Simulation summary

## Co2Ir (P-3m1, trigonal), biaxially strained by +2.4% in the (0001) plane
MACE-MPA-0 (machine-learned potential) results
atomic volume: 12.9 Å³ per atom

## Cd3HgS4 (R3m), +2% biaxial strain in the (11-20) plane
AM05 results
atomic volume: 25.3 Å³ per atom

## Al3NO7 (R3m, rhombohedral)
DFT (r2SCAN) results
atomic volume: 10.2 Å³ per atom

## V5S4 (I4/m, tetragonal)
PET-OMAD-S (machine-learned potential) results
atomic volume: 13.6 Å³ per atom
measured: volume = 14.47 Å³/atom (diffraction)

## tetragonal indium monotelluride, uniaxial strain ε = +1.6% along [001]
BEEF-vdW results
atomic volume: 35.6 Å³ per atom
measured: unstrained InTe (Fm-3m): volume = 29.22 Å³/atom (diffraction)

## LuSe5 (Cmcm), at 3 GPa
rev-vdW-DF2 results
atomic volume: 24.3 Å³ per atom

## Tl2SnF2Cl4 (C2/m), -1% biaxial strain in the (001) plane
r2SCAN+rVV10 results
atomic volume: 23.9 Å³ per atom

## B8 magnesium telluride, biaxially strained by +1.5% in the (0001) plane
DFT (r2SCAN) results
atomic volume: 26.8 Å³ per atom
measured: unstrained MgTe (P63mc): volume = 32.42 Å³/atom (diffraction)

## GaPt2PdSc4 (R-3m, rhombohedral), uniaxial strain ε = +1.5% along [0001]
r2SCAN+SOC results
atomic volume: 18.1 Å³ per atom

## Cd3Zn2STe4 (Cm)
hybrid DFT (HSE06) results
atomic volume: 30.5 Å³ per atom

## RhRu7 (Fm-3m)
DFT (LDA) results
atomic volume: 13.2 Å³ per atom

## C12H18Cd2Cl4N6S2 (P-1)
HSE06+D3(BJ) results
atomic volume: 11.9 Å³ per atom
measured: volume = 12.17 Å³/atom (150 K, diffraction)

## HgCdSeTe (Pmm2, orthorhombic)
Stillinger-Weber (force field) results
atomic volume: 30.8 Å³ per atom

## TiReSTe3 (P3m1)
rVV10 results
atomic volume: 25.7 Å³ per atom

## Sn5Au6 (C2/c, monoclinic), biaxially strained by +0.75% in the (001) plane
DFT (r2SCAN) results
atomic volume: 22.6 Å³ per atom

## Al2RhNiRu2 (P4mm, tetragonal), under an applied pressure of 5 GPa
DFT (PBEsol) results
atomic volume: 12.5 Å³ per atom

## SrB2PbO6 (R-3), -1.5% biaxial strain in the (0001) plane
hybrid DFT (HSE06) results
atomic volume: 12.5 Å³ per atom

## phosphorus pentaiodide (P4/nmm, tetragonal), under an applied pressure of 8 GPa
r2SCAN+D3(BJ) results
atomic volume: 30.8 Å³ per atom

## gallium(II) sulfide (I4/mmm, tetragonal)
SCAN results
atomic volume: 17.8 Å³ per atom
measured: GaS (P63/mmc): volume = 21.57 Å³/atom (diffraction)

## Cd4OS3 (Pmn21, orthorhombic), uniaxial strain ε = +3% along [100]
SevenNet-l3i5 (machine-learned potential) results
atomic volume: 23.7 Å³ per atom

## Mo2TaHfZr4C8 (C2/m, monoclinic), biaxially strained by +1% in the (001) plane
DFT (r2SCAN) results
atomic volume: 12.1 Å³ per atom

## Cu5Al7 (Amm2)
DFT (PBEsol) results
atomic volume: 13.7 Å³ per atom

## ordered Sn0.125Si0.875C (R3m, rhombohedral), biaxially strained by +1% in the (0001) plane
PET-MAD-S 1.6 (machine-learned potential) results
atomic volume: 11.3 Å³ per atom

## Ge4Sn4S2Te5Se (P2/m, monoclinic), biaxially strained by +3% in the (001) plane
PET-OMAD-S (machine-learned potential) results
atomic volume: 26.4 Å³ per atom

## cubic palladium diselenide, under an applied pressure of 5 GPa
GAM results
atomic volume: 20.8 Å³ per atom
measured: PdSe2 (Pbca) at ambient pressure: volume = 21.20 Å³/atom (diffraction)

## mercuric telluride (P63/mmc, hexagonal), under an applied pressure of 0.5 GPa
DFT (PBEsol) results
atomic volume: 33.1 Å³ per atom
measured: HgTe (F-43m) at ambient pressure: volume = 33.70 Å³/atom (diffraction)

## Co9FeTi2 (P4/mmm, tetragonal)
EAM (force field) results
atomic volume: 12.2 Å³ per atom

## CdK2GeTe4 (I-42m, tetragonal)
DFT (r2SCAN) results
atomic volume: 34.0 Å³ per atom

## Sn2Os (I4/mcm, tetragonal)
DFT (r2SCAN) results
atomic volume: 19.8 Å³ per atom

## Cr4YC4 (I4/m, tetragonal)
DFT (r2SCAN) results
remark: doubtful
atomic volume: 10.9 Å³ per atom

## C6H2Ga2Cl2O4 (P-1, triclinic), uniaxial strain ε = +1.6% along [100]
rVV10 results
atomic volume: 13.1 Å³ per atom

## MnCo2Ni (I-4m2)
DFT (PBEsol) results
atomic volume: 10.3 Å³ per atom